DFT results

r²SCAN+rVV10 gives LuAlSi2O7 (C2) a cell volume per atom of 10.7 Å³/atom.
r²SCAN+D3(BJ) gives monoclinic Bi4O2S2TeSe (Cm) a cell volume per atom of 25.2 Å³/atom.
r²SCAN+D3(BJ)-ATM predicts that tetragonal KAlSnO4 (I-4) has a cell volume per atom of 17.3 Å³/atom.
PET-OMat-S (machine-learned potential) predicts that InGa3P2Bi2 (Amm2) has a cell volume per atom of 28.3 Å³/atom.
HSE gives rhombohedral ScIn2Ga2N5 (R3m) a cell volume per atom of 13.6 Å³/atom.
DFT-LDA predicts that orthorhombic WTaC2 (Pmm2) has a cell volume per atom of 10.7 Å³/atom.
GGA-PBEsol predicts that monoclinic SnSi3GeO9 (C2) has a cell volume per atom of 11.6 Å³/atom.
In experiments on CuCN2 (Cmcm), the volume is 10.86 Å³/atom (diffraction). PET-OMat-S (machine-learned potential) predicts that orthorhombic CuCN2 (Cmcm) has a cell volume per atom of 10.3 Å³/atom.
GGA-PBEsol predicts that triclinic AlIn4P4Sb (P1) has a cell volume per atom of 25.9 Å³/atom.
r²SCAN+D3(BJ) predicts that orthorhombic Rb2P3N3 (Fmmm) has a cell volume per atom of 24.3 Å³/atom.
SevenNet-l3i5 (machine-learned potential) predicts that tetragonal TaPtRhZn (I-4m2) has a cell volume per atom of 15.3 Å³/atom.
GGA-PBEsol predicts that tetragonal Ba2PbSrO4 (P4/mmm) has a cell volume per atom of 18.9 Å³/atom.
DFT-LDA predicts that AsP (P-3m1) (remark: doubtful: it relaxed to a cell whose proportions differ from the given one's by over 8%) has a cell volume per atom of 20.1 Å³/atom.
HSE predicts that tetragonal NbRu2Ni (P4/mmm) has a cell volume per atom of 13.5 Å³/atom.
PET-MAD-S 1.6+D3(BJ) (machine-learned potential) predicts that tetragonal HgZnSe2 (P-4m2) (under 4.5 GPa) has a cell volume per atom of 23.9 Å³/atom.
r²SCAN predicts that rhombohedral LaSc2AlN4 (R3m) has a cell volume per atom of 12.1 Å³/atom.
MACE-MPA-0 (machine-learned potential) predicts that tetragonal TaMo8 (I4/mmm) (under 1.5 GPa) has a cell volume per atom of 15.9 Å³/atom.
r²SCAN gives monoclinic Mg2ZnS3 (Cc) a cell volume per atom of 21.6 Å³/atom.
r²SCAN predicts that tetragonal MgPd5Te (P4/mmm) has a cell volume per atom of 17.0 Å³/atom.
HSE gives rhombohedral ScNaTe2 (R3m) a cell volume per atom of 32.1 Å³/atom.
r²SCAN+D3(BJ) predicts that NbV3S10 (Pm) has a cell volume per atom of 20.9 Å³/atom.
GGA-PBEsol gives tetragonal Pt4Ni3PdSi4 (I-42m) a cell volume per atom of 13.0 Å³/atom.
HSE gives triclinic Cu2HgBr3I (P1) a cell volume per atom of 30.4 Å³/atom.
GGA-PBEsol predicts that Sr2Al2Si2P3N3 (P1) has a cell volume per atom of 16.7 Å³/atom.